DFT results

According to DFT-PBE, a neutral missing Mo atom (VMo) (next to 3 Se and 3 Te) in Mo2Se3Te (space group P3m1, trigonal) (24-atom host supercell) (remark: doubtful: the moment doesn't fit the electron count, so bands are partly filled on this k-mesh) has a total magnetic moment per cell of 0.700 μ_B and a largest on-site spin moment of 0.054 μ_B.

At the DFT-PBE level, Zn2Zr4NiPdIn2 (space group Amm2, orthorhombic) shows an E_form of -0.4 eV atom⁻¹.

According to DFT-PBEsol, a GeSiO4(100) slab (space group Pmn2_1, orthorhombic) (4.2 Å thick) has a CBM depth below vacuum of 6.8 eV.

At the DFT-PBE level, a neutral Li-on-Al antisite in LiAl (space group R-3m) (under +2% of biaxial strain in the (111) plane, 32-atom cell, Li-rich) (remark: doubtful: it includes the strain energy of another functional's geometry) shows an energy of formation of -0.5 eV.

According to DFT (r2SCAN), SrPbHfTiO6 (space group I-4) has a volume of 13 A^3/atom.

According to DFT-PBEsol, Sn3STe2 (space group P-3m1, trigonal) has a lattice parameter along the a axis of 4.320 Å and a lattice parameter c of 10.49 Å.

According to DFT-PBE, Pt-site Pd (PdPt) in Pt2Ru3 (space group I4/mmm, tetragonal) (10% Pd doping, -0.8% biaxial strain in the (001) plane) has a lattice parameter along the a axis of 2.698 Å, a lattice parameter c of 19.73 Å, a ⟨d⟩ from the doped site to its 12 NNs of 2.776 Å and a relative change in volume per atom of -0.130 %.

At the PET-OMat-S (machine-learned potential) level, a neutral missing C atom (VC) (next to 3 C and 1 Ge) in GeC7 (space group P-43m, cubic) (64-atom supercell, Ge-rich conditions) shows an energy of formation of 0.3 eV.

According to PBEsol+D3(BJ), a cadmium tin diphosphide(11-20) slab (space group R3m, rhombohedral) (6.3 Å thick) (remark: doubtful) has a density of states N(E) averaged over approximately E_F ± 0.2 eV of 0.205 states/eV per atom.

According to HSE06@PBE, RuSe2 (space group Pa-3) has a theoretical bandgap energy of 1.0 eV. Experimentally, it has a band gap of 0.9 eV.

According to DFT-PBE, L11 CoPt (space group R-3m, rhombohedral) has a net magnetic moment μ of 1.1 Bohr magnetons per atom. Measurements on CoPt (P4/mmm) find a net moment of 1.2 μB/atom.

At the DFT (r2SCAN) level, a neutral missing B atom (VB) in tau-Ni23B6 (29-atom host supercell) shows a largest on-site spin moment of 0.958 μ_B.

According to DFT (LDA), a dhcp aluminium(10-10) slab (space group P6_3/mmc, hexagonal) (7.4 Å thick) (remark: doubtful) has a density of states N(E) averaged over approximately E_F ± 0.2 eV of 0.485 states/eV per atom.

At the DFT-PBEsol level, neutral Ge on the Si site (GeSi) (site 4 of 4) in SiGe (space group Pm, monoclinic) (32-atom supercell, Si-rich conditions) shows an energy of formation of 0.0 eV.

According to DFT-PBE, an orthorhombic tungsten hemicarbide(001) slab (5.2 Å thick) has a work function φ of 4.1 eV. Experimentally, W2C (phase not stated) has a work function of 4.58 eV (Richardson constant 190 A/cm2K2).

According to DFT (r2SCAN), an AuInO2(10-10) slab (space group R-3m, rhombohedral) (5.7 Å thick) has a surface energy σ of 1.4 J m⁻².